Calculated properties

PBE+D3(BJ) run on NbMoS3Se in P3m1 finished: formation energy = -0.99 eV/atom
BLYP run on Sc₃B₅N₈ in C2 finished: calculated smallest direct gap = 2.747 eV
GGA-PBEsol run on SrAg4PSb in R3m, -3% biaxial strain in the (0001) plane finished: volume = 20.1 Å³/atom
GGA-PBE run on rutile SnO2 in P42/mnm finished: mean electron effective mass = 0.17 m_e; vs experimental value: electron mass 0.3 m_e (density-of-states)
GGA-PBEsol run on Ni2CuAg in F-43m, on the lattice of Ni2CuSn finished: calculated band gap = 0.00 eV
HSE06@PBE run on arsenopyrite-type RuSbS finished: calculated smallest direct gap = 1.807 eV
AM05 run on B1 tantalum monocarbide finished: bulk modulus = 354 GPa; vs experimental value: bulk modulus 330 GPa
PBE+D3(BJ) run on CdZnGa₄O₈ in C2/m (remark: doubtful: it includes the strain energy of another functional's geometry) finished: formation energy = -1.65 eV/atom
r²SCAN run on Au3CuSn4 in P2/m, -2.4% biaxial strain in the (010) plane, other dimensions held finished: mean distance to the nearest neighbour = 2.690 Å, shortest distance from Sn to its first shell of neighbours = 2.717 Å, longest distance from Sn to its first shell of neighbours = 2.922 Å
LDA run on Y₄CdAs₄S in R3m finished: calculated band gap = 0.89 eV
PET-OMat-S (machine-learned potential) run on Ru₄GeV in P6̄ finished: shear modulus (Hill average) = 63.82 GPa, Young's modulus (Hill average) = 171.8 GPa, elastic constant C11 = 257.9 GPa, elastic constant C12 = 170.0 GPa, elastic constant C13 = 143.1 GPa, elastic constant C33 = 251.0 GPa
MACE-MPA-0 (machine-learned potential) run on ZrTiGe2Si2 in P2, +0.5% biaxial strain in the (001) plane finished: energy relative to the unstrained cell = 0.593 meV/atom, mean in-plane stress, positive in tension = 1.159 GPa
HSE run on HfNF in F4̄3m finished: calculated smallest direct gap = 5.596 eV
LDA run on SnSiO₄ in Cmmm, [001]–[010] shear strain: +6.75% finished: mean electron effective mass = 0.29 m_e
GGA-PBEsol run on RhSi (rhodium monosilicide) in P2₁/c finished: density of states within about 0.2 eV of the Fermi level = 0.097 states/eV per atom
GGA-PBEsol run on Zn₂InAl₃O₈ in R3̄m, under 8 GPa finished: hole mass (harmonic mean over directions) = 1.746 m_e
GGA-PBEsol run on Fe₃Ni₃O₈ in Imm2, +1.6% uniaxial strain parallel to [001] (remark: doubtful) finished: density of states within about 0.4 eV of the Fermi level = 0.583 states/eV per atom, spin polarisation near the Fermi level = -85.68 %, largest spin moment on one atom = 3.139 μB, energy relative to the unstrained cell = 1.053 meV/atom, uniaxial stress, positive in tension = 2.005 GPa
r²SCAN run on Ir3Ge7-type trimolybdenum heptaantimonide, under 2 GPa (remark: doubtful) finished: density of states within about 0.4 eV of the Fermi level = 0.688 states/eV per atom
revPBE run on IrNi₇Si₄ in P3̄m1 finished: volume = 11.6 Å³/atom
MACE-MPA-0 (machine-learned potential) run on CrMoO₆ in P4mm (remark: without LO-TO splitting) finished: highest zone-center phonon frequency = 1012 cm-1
GGA-PBE run on CsRbAgInBr₆ in F4̄3m (remark: doubtful: it includes the strain energy of another functional's geometry) finished: formation energy = -1.22 eV/atom
GGA-PBEsol run on Mg₃F₂Br₄ in I4/mmm finished: calculated band gap = 3.24 eV
r2SCAN+D3(BJ) run on Cd5SSe2Te2 in R3m finished: hole mass (harmonic mean over directions) = 0.253 m_e
rev-vdW-DF2 run on WVSeTe₃ in P3m1, biaxially strained by +2.4% in the (0001) plane, cell otherwise fixed finished: density of states within about 0.2 eV of the Fermi level = 0.217 states/eV per atom, spin polarisation near the Fermi level = -31.30 %, largest spin moment on one atom = 0.916 μB, energy relative to the unstrained cell = 12.21 meV/atom, mean in-plane stress, positive in tension = 3.356 GPa
GGA-PBE run on InGaPSb in Pmm2, (001)-plane biaxial strain: -1.6% finished: volume = 27.6 Å³/atom
PBE+D3(BJ) run on Mo₂Ta₂Se₃Te₅, atomically thin sheet, fixed Mo₂V₂Se₃Te₅ cell finished: density of states within about 0.2 eV of the Fermi level = 0.433 states/eV per atom
r²SCAN run on Cd₂Al₃GaS₈ in C2, (010)-plane biaxial strain: +4.5% finished: volume = 23.3 Å³/atom
GGA-PBEsol run on PX-phase lead titanium oxide, biaxially strained by +2% in the (110) plane, cell otherwise fixed finished: hole mass (harmonic mean over directions) = 1.078 m_e, energy relative to the unstrained cell = 6.179 meV/atom, mean in-plane stress, positive in tension = 3.615 GPa
AM05 run on w-indium(III) nitride, (101̄0)-plane biaxial strain: -3% finished: volume = 15.4 Å³/atom; vs experimental value: unstrained InN (P63mc): volume 15.39 Å³/atom (diffraction)
PBE+D3(BJ) run on TaNbS₄ in P3̄m1 finished: lattice constant a = 3.324 Å, lattice constant c = 23.01 Å, density = 6.063 g/cm³, mean distance to the nearest neighbour = 2.467 Å, shortest distance from Nb to its first shell of neighbours = 2.467 Å, longest distance from Nb to its first shell of neighbours = 2.468 Å
PET-OMAD-S (machine-learned potential) run on HfSi₂C₃ in Imm2 finished: volume = 12.1 Å³/atom
SCAN run on ScBi₂AlO₆ in R3 finished: calculated smallest direct gap = 3.314 eV